First-principles data

Compound, Space group, Case, Method, Remark, Result, measured
Sn, C2/m, -, r2SCAN, doubtful: the gap is so narrow that the bands may be crossed or inverted, calculated smallest direct gap 0.053 eV, Sn (Fd-3m): band gap = 0 eV (at an unstated temperature)
La2YIn3S6, C2/m, "+2.25% biaxial strain in the (010) plane, other dimensions held", r2SCAN, -, "hole mass (harmonic mean over directions) 0.393 m_e; energy relative to the unstrained cell 8.209 meV/atom; mean in-plane stress, positive in tension 2.059 GPa", -
orthorhombic ordered KCuS₀.₅Te₀.₅, Amm2, -, r2SCAN, -, volume 31.3 Å³/atom, -
tetragonal Pt₅CuSi, P4/mmm, -, PBEsol, -, volume 14.8 Å³/atom, -
cubic Mn3Ga, Fm-3m, -, HSE06, -, density of states within about 0.2 eV of the Fermi level 0.317 states/eV per atom; spin polarisation near the Fermi level -7.65 %; largest spin moment on one atom 4.427 μB, "Mn3Ga (I4/mmm): ordered moment = 2 μB (powder, for Mn, neutron diffraction)"
Nb2MoWPt2Al10, Fmm2, at 5 GPa, r2SCAN, -, lattice constant a 7.345 Å; lattice constant b 7.491 Å; lattice constant c 17.25 Å; density 7.877 g/cm³; mean distance to the nearest neighbour 2.629 Å, -
tetragonal ordered GaP₀.₈₇₅Sb₀.₁₂₅, I-42m, "biaxial ε_∥ = -1.6%, (001) plane", TPSS, -, mean electron effective mass 0.35 m_e, -
monoclinic V₂ReS₃Se₃, Cm, keeping the Mo₂ReS₃Se₃ lattice, PBEsol, -, density of states within about 0.2 eV of the Fermi level 0.304 states/eV per atom; spin polarisation near the Fermi level -32.70 %; largest spin moment on one atom 0.590 μB, -
orthorhombic AgFe₂SbTe₄, Aem2, -, PBEsol, -, density of states within about 0.4 eV of the Fermi level 0.786 states/eV per atom; spin polarisation near the Fermi level 3.61 %; largest spin moment on one atom 2.681 μB, -
monoclinic Nb₅Fe, C2/m, -, PBEsol, -, volume 16.2 Å³/atom, -
tetragonal MgBeSi₂P₄, I-4, -, PBEsol, -, bulk modulus 86 GPa, -
monoclinic Co₂PdCu₂, C2/m, -, PET-OMat-S (machine-learned potential), -, shear modulus (Hill average) 60.48 GPa; Young's modulus (Hill average) 161.6 GPa; Poisson's ratio (Hill average) 0.336; longitudinal speed of sound in a polycrystal 5.059 km/s; transverse speed of sound in a polycrystal 2.517 km/s; elastic Debye temperature 365.0 K, -
tetragonal AgGa₂PSe₂, I-4m2, "biaxial ε_∥ = +1%, (001) plane", HSE06, -, "calculated smallest direct gap 1.255 eV; energy relative to the unstrained cell 1.246 meV/atom; mean in-plane stress, positive in tension 0.873 GPa", -
NaBrF6, R-3m, -, AM05, doubtful: the cell is unstable against strain in DFT, elastic constant C11 6.82 GPa; elastic constant C12 32.37 GPa; elastic constant C13 19.26 GPa; elastic constant C33 53.24 GPa; elastic constant C44 10.95 GPa, -
SnHfSSe3, Pm, on the lattice of SnTiSSe3, rVV10, -, density of states within about 0.2 eV of the Fermi level 0.227 states/eV per atom; shear modulus (Hill average) 18.74 GPa; Young's modulus (Hill average) 49.40 GPa; Poisson's ratio (Hill average) 0.318, -
tetragonal Pb₂TiO₃F₂, P4/nmm, -, r2SCAN, -, formation energy -2.58 eV/atom, -